{"compound": "TiHf3C4", "space_group": "Cmmm", "method": "GGA-PBEsol", "remark": "without LO-TO splitting", "highest zone-center phonon frequency [cm⁻¹]": 734}
{"compound": "NiLa2Te", "space_group": "R-3m", "system": "on the lattice of La2PtTe", "method": "GGA-PBEsol", "remark": "without LO-TO splitting", "highest zone-center phonon frequency [cm⁻¹]": 137}
{"compound": "CaIn2SnO6", "space_group": "R3", "method": "r²SCAN", "remark": "without LO-TO splitting", "highest zone-center phonon frequency [cm⁻¹]": 617}
{"compound": "ZrHfLa2O7", "space_group": "Cm", "method": "GGA-PBEsol", "remark": "without LO-TO splitting", "highest zone-center phonon frequency [cm⁻¹]": 779}
{"compound": "YHOSe", "space_group": "P2_1/m", "method": "r²SCAN", "remark": "without LO-TO splitting", "highest zone-center phonon frequency [cm⁻¹]": 3639}
{"compound": "TiPtNiZn", "space_group": "I-4m2", "system": "-0.75% uniaxial strain along [100]", "method": "GGA-PBEsol", "remark": "without LO-TO splitting", "highest zone-center phonon frequency [cm⁻¹]": 281}
{"compound": "Zn4SrBa", "space_group": "Immm", "method": "GGA-PBEsol", "remark": "without LO-TO splitting", "highest zone-center phonon frequency [cm⁻¹]": 155}
{"compound": "In2Se2BrI", "space_group": "Cm", "system": "on the lattice of In2Te2BrI", "method": "PET-OMat-S+D3(BJ) (machine-learned potential)", "remark": "without LO-TO splitting", "highest zone-center phonon frequency [cm⁻¹]": 230}
{"compound": "PdYAs", "space_group": "P6_3mc", "method": "MACE-MPA-0 (machine-learned potential)", "remark": "without LO-TO splitting", "highest zone-center phonon frequency [cm⁻¹]": 200}
{"compound": "InB3P2As2", "space_group": "P3m1", "method": "GGA-PBEsol", "remark": "without LO-TO splitting", "highest zone-center phonon frequency [cm⁻¹]": 773}
{"compound": "Ir5W3", "space_group": "Amm2", "method": "MACE-MPA-0 (machine-learned potential)", "remark": "without LO-TO splitting", "highest zone-center phonon frequency [cm⁻¹]": 160}
{"compound": "CuTa2", "space_group": "P2_1/m", "method": "HSE", "remark": "without LO-TO splitting", "highest zone-center phonon frequency [cm⁻¹]": 208}
{"compound": "Ga4As2BiP", "space_group": "I-4", "system": "+0.8% biaxial strain in the (110) plane", "method": "PET-OMat-S (machine-learned potential)", "remark": "without LO-TO splitting", "highest zone-center phonon frequency [cm⁻¹]": 302}
{"compound": "chalcopyrite MgSiP2", "space_group": "I-42d", "system": "+1.5% shear strain between [100] and [001]", "method": "r²SCAN", "remark": "without LO-TO splitting", "highest zone-center phonon frequency [cm⁻¹]": 482}
{"compound": "Sr2CN2F2", "space_group": "P-3m1", "method": "GGA-PBEsol", "remark": "without LO-TO splitting", "highest zone-center phonon frequency [cm⁻¹]": 2100}
{"compound": "BaSnTe2", "space_group": "R-3m", "method": "r²SCAN", "remark": "without LO-TO splitting", "highest zone-center phonon frequency [cm⁻¹]": 115}
{"compound": "HgCd3Te4", "space_group": "R3m", "system": "+0.75% uniaxial strain along [1-100]", "method": "PET-OMat-S (machine-learned potential)", "remark": "without LO-TO splitting", "highest zone-center phonon frequency [cm⁻¹]": 145}
{"compound": "SnAg2BaS4", "space_group": "I222", "system": "-1.2% uniaxial strain along [010]", "method": "GGA-PBEsol", "remark": "without LO-TO splitting", "highest zone-center phonon frequency [cm⁻¹]": 342}
{"compound": "Be2CdS2Se", "space_group": "C222", "method": "GGA-PBEsol", "remark": "without LO-TO splitting", "highest zone-center phonon frequency [cm⁻¹]": 580}
{"compound": "Sn2Cd2AsP3", "space_group": "C2", "method": "LDA", "remark": "without LO-TO splitting", "highest zone-center phonon frequency [cm⁻¹]": 338}
{"compound": "Cs2AgBiBr6", "space_group": "Fm-3m", "method": "r²SCAN", "remark": "without LO-TO splitting", "highest zone-center phonon frequency [cm⁻¹]": 174, "lab value": "highest zone-centre phonon = 177 cm⁻¹ (by Raman spectroscopy, on a single crystal)"}
{"compound": "fluorine", "space_group": "P6_3/m", "system": "at 4 GPa", "method": "r²SCAN+D3(BJ)", "remark": "without LO-TO splitting", "highest zone-center phonon frequency [cm⁻¹]": 1042}
{"compound": "Al2Ga3P2Sb3", "space_group": "R3m", "method": "MACE-MPA-0 (machine-learned potential)", "remark": "without LO-TO splitting", "highest zone-center phonon frequency [cm⁻¹]": 357}
{"compound": "Pb3Sn3S2Se4", "space_group": "P-3m1", "method": "PET-OMAD-S (machine-learned potential)", "remark": "without LO-TO splitting", "highest zone-center phonon frequency [cm⁻¹]": 209}
{"compound": "ZrTi2Pt3Si3", "space_group": "P3m1", "method": "PET-OMat-S (machine-learned potential)", "remark": "without LO-TO splitting", "highest zone-center phonon frequency [cm⁻¹]": 333}
{"compound": "SnAg5", "space_group": "R32", "method": "MACE-MPA-0 (machine-learned potential)", "remark": "without LO-TO splitting", "highest zone-center phonon frequency [cm⁻¹]": 133}
{"compound": "rubidium tetrafluorozincate", "space_group": "I4/mmm", "system": "on the lattice of Rb2CdF4", "method": "r²SCAN", "remark": "doubtful: two programs disagree under PBEsol; without LO-TO splitting", "highest zone-center phonon frequency [cm⁻¹]": 413}
{"compound": "WC-type NbN", "space_group": "P-6m2", "method": "HSE", "remark": "without LO-TO splitting", "highest zone-center phonon frequency [cm⁻¹]": 562}
{"compound": "V2B3", "space_group": "Cmcm", "system": "-2% biaxial strain in the (001) plane", "method": "r²SCAN", "remark": "without LO-TO splitting", "highest zone-center phonon frequency [cm⁻¹]": 990}
{"compound": "rock salt titanium carbide", "system": "+0.75% uniaxial strain along [001]", "method": "GFN1-xTB (tight binding)", "remark": "without LO-TO splitting", "highest zone-center phonon frequency [cm⁻¹]": 386}
{"compound": "Sn3HgPb2Se6", "space_group": "C2/m", "method": "r²SCAN", "remark": "without LO-TO splitting", "highest zone-center phonon frequency [cm⁻¹]": 187}
{"compound": "MgCaRb2Sb2", "space_group": "P-4m2", "method": "PET-OMat-S (machine-learned potential)", "remark": "without LO-TO splitting", "highest zone-center phonon frequency [cm⁻¹]": 211}